cubic SrZrO3 (space group Pm-3m) | LDA | mean atomic volume 13.8 Å³/atom [observed: SrZrO3 (Pnma): volume 13.79 Å³/atom (diffraction)]